With r2SCAN+rVV10, we obtain for SrAl2O(BO3)2 in R-3c (remark: without LO-TO splitting) a highest Γ-point phonon frequency of 1291 cm-1.

With r2SCAN+rVV10, we obtain for LiBi2Sb in P4/mmm, #123 an atomic volume of 27.5 A^3/atom.

With r2SCAN meta-GGA, we obtain for CoRh2Zn in I-4m2, #119 a mass per unit volume of 10.39 g/cm³, an energy above the convex hull of competing phases of 134 meV atom⁻¹, a cohesive energy of the solid of 4.36 eV atom⁻¹ and a total density of states (TDOS) at EF of 0.74 per eV per atom.

Calculations on NaBaLaCl6 in P3 with r2SCAN meta-GGA yield a mass per unit volume of 3.60 g/cm³, an energy above the convex hull of competing phases of 1 meV atom⁻¹ and a cohesive energy of the solid of 4.34 eV atom⁻¹.

With G₀W₀@r2SCAN, we obtain for ilmenite NaNbO3 (start: r²SCAN) a minimum direct G0W0 band gap (r2SCAN starting point) of 6.31 eV and an Eg,dir − Eg (G0W0 on r2SCAN) of 0.00 eV. Measurements on NaNbO3 (Pbcm) find a smallest direct gap of 4.45 eV (295 K, spectroscopic ellipsometry).

With linear response in PBEsol, we obtain for ScNb2Ru3 in P-3m1 a dimensionless e-ph coupling constant of 0.55.

With r2SCAN meta-GGA, we obtain for LiBe2Zn2P3 in R-3m, #166 a formation energy from the elements of -0.40 eV atom⁻¹.

With r2SCAN meta-GGA, we obtain for Cs2SrV2O7 in R-3m a DOS effective mass of electrons mde of 7.19 mₑ, an electron effective mass in the lightest direction of 3.98 mₑ, a maximum directional electron effective mass of 4.86 mₑ, a splitting between the lowest and next conduction bands at the conduction band minimum of 0.29 eV, a hole density-of-states effective mass of 9.16 mₑ and a minimum eigenvalue of the hole effective-mass tensor of 6.09 mₑ.